formula  space group  case  method  V/N [A^3/atom]  measured
ZrPdGeSi  Pmn2₁  -  SG4  16  -
RuCu  I4₁/amd  -  r2SCAN  13  -
Ni₂AuCu  P4/mmm  -  EAM (force field)  13  -
Mg₆CdO₇  R3̄m  -  r2SCAN  10  -
Ca₃N₂  P6₃/mmc  -  MACE-MPA-0 (machine-learned potential)  19  -
chalcopyrite ZnSiP₂  I4̄2d  -  HSE06  19  -
Pd₂Cd₃  P3̄m1  -  WC  19  -
TiGeO₄  I4̄m2  -  HSE06  11  -
GaSc4N5  I-4  -  optPBE-vdW  14  -
HfTiAl2  P4/mmm  -  r2SCAN  17  -
orthorhombic SiS2  Ibam  -1% uniaxial strain along [100]  rev-vdW-DF2  24  unstrained SiS2 (Ibam): volume 24.65 Å³/atom (diffraction)
TaPtAl  F-43m  -1.2% uniaxial strain along [110]  r2SCAN  18  -